1. hexagonal ScCo3B2 (scandium cobalt boride) [P6/mmm]: PBEsol V/N 9.9 Å3/atom; vs lab value: volume 10.27 Å³/atom (diffraction)
2. tetragonal americium oxybromide (AmOBr) [P4/nmm]: PBEsol enthalpy of formation -2.68 eV atom⁻¹; vs lab value: formation enthalpy -887 kJ/mol, or -3.0644 eV/atom (298 K)
3. trigonal WMoAsPBr2 [P3m1], 1:1 superlattice: SevenNet-0+D3(BJ) (machine-learned potential) (remark: doubtful: it relaxed to a cell whose proportions differ from the given one's by over 8%) compression modulus 51 GPa
4. scheelite-type CaMoO4 [I41/a]: MS-PBEl hole effective mass (harmonic mean over directions) 2.212 m₀
5. hexagonal U2CuAuSn2 intermetallic [P-6m2], 1:1 superlattice: MACE-MPA-0 (machine-learned potential) elastic-constant Debye temperature TD 187.0 K
6. tetragonal BaAu3Ga intermetallic [I4mm]: r²SCAN near-Fermi-level density of states (DOS, window half-width ≈ 0.4 eV) 0.404 states/eV per atom
7. CaCuAuSn2 [P2/m], 1 + 1 superlattice: PBEsol calculated band gap 0.00 eV
8. CaIrO3 [Cmcm]: vdW-DF-cx (remark: doubtful) spin polarization near EF -5.87 %